1. CrNb2N3 (No. 139): LAK density of states within about 0.2 eV of the Fermi level 0.388 states/eV per atom, spin polarisation near the Fermi level 19.50 %, largest spin moment on one atom 2.887 μB
2. MnCo3Ga4 (P4/mmm): PBEsol density 9.001 g/cm³, mean distance to the nearest neighbour 2.470 Å, lattice constant a 2.788 Å, lattice constant c 12.12 Å, mean distance from the Co site to its 8 nearest neighbours 2.458 Å
3. NiZrGe2 (No. 129): MACE-MPA-0 (machine-learned potential) lowest optical phonon at the zone centre (negative if imaginary) 93.78 cm⁻¹
4. Xe (No. 225), started as R-3m: r²SCAN+D3(BJ) calculated band gap 6.94 eV; vs measured: Xe (solid): band gap 9.3 eV (solid, at zero pressure)
5. CaPb4Te5 (No. 166): evGW@r²SCAN calculated smallest direct gap 1.385 eV
6. MnV5B8 (C2), -1.5% biaxial strain in the (100) plane, other dimensions held: HSE06 (remark: doubtful) largest spin moment on one atom 2.903 μB
7. SnLa4Se3 (No. 139), -1.5% uniaxial strain along [110]: PET-OMat-S (machine-learned potential) volume 30.2 Å³ per atom
8. B2 HfNi: r²SCAN formation energy -0.39 eV per atom; vs measured: HfNi (Cmcm): formation enthalpy -96.6 kJ/mol (298 K, direct synthesis calorimetry)
9. Al2HgO4 (No. 111): MS-PBEl electron effective mass 0.30 electron masses
10. AgCo4 (No. 166): BEEF-vdW magnetic moment 1.33 μB per atom
11. CdSnMg2O4 (Pmm2): r²SCAN+rVV10 onset of strong absorption (10 per μm) 1.637 eV, reflectance at 589 nm 20.34 %, refractive index at 589 nm 2.417, extinction coefficient at 589 nm 0.678, refractive index at 193 nm 1.770, extinction coefficient at 193 nm 1.019
12. PbSnMn (No. 46): r²SCAN density of states within about 0.2 eV of the Fermi level 0.674 states/eV per atom, spin polarisation near the Fermi level -30.89 %, largest spin moment on one atom 3.436 μB
13. Sr2LaWO6 (C2/m), -1% biaxial strain in the (001) plane: CHGNet 0.3.0 (machine-learned potential) volume 15.4 Å³ per atom
14. ZnGeAs2 (No. 25): HSE06 (remark: doubtful: it includes the strain energy of another functional's geometry) energy relative to the I-42d order 30.74 meV/atom
15. C5H7F2N5 (No. 62): HSE06+D3 calculated band gap 4.52 eV
16. PtNi3V6 (No. 38), at 12 GPa: r²SCAN volume 11.9 Å³ per atom
17. alpha-Ta2C (No. 164), +1.5% biaxial strain in the (11-20) plane: r²SCAN volume 14.1 Å³ per atom; vs measured: unstrained Ta2C (P-3m1): volume 13.77 Å³/atom (293 K, diffraction)
18. SnCdRb2Te4 (No. 121): r²SCAN electron effective mass 0.36 electron masses
19. Mn2Pd2Ni3 (C2/m): PBEsol density of states within about 0.2 eV of the Fermi level 0.956 states/eV per atom, spin polarisation near the Fermi level -27.80 %, largest spin moment on one atom 3.489 μB
20. In3Ni2 (No. 164), +1.2% uniaxial strain along [0001]: r²SCAN lattice constant a 4.365 Å, lattice constant c 5.380 Å, density 8.640 g/cm³, mean distance to the nearest neighbour 2.644 Å, shortest distance from In to its first shell of neighbours 2.633 Å, longest distance from In to its first shell of neighbours 3.154 Å; vs measured: unstrained In3Ni2 (δ', D5_13, P-3m1): a = 4.39, c = 5.3 Å
21. MgCd2SSe2 (P3m1): PET-OMat-S (machine-learned potential) elastic constant C44 31.18 GPa, Poisson's ratio (Hill average) 0.281, longitudinal speed of sound in a polycrystal 4.379 km/s, transverse speed of sound in a polycrystal 2.416 km/s, elastic Debye temperature 286.9 K
22. hexagonal ZrO (P-62m): PBEsol formation energy -2.83 eV per atom
23. Co10VTa5 (No. 71): PBEsol magnetic moment 0.08 μB per atom
24. Pt2NbSe4Te2 (No. 8), +1% uniaxial strain along [010], other dimensions held: rev-vdW-DF2 density of states within about 0.2 eV of the Fermi level 0.486 states/eV per atom, energy relative to the unstrained cell 0.838 meV/atom, uniaxial stress, positive in tension 1.176 GPa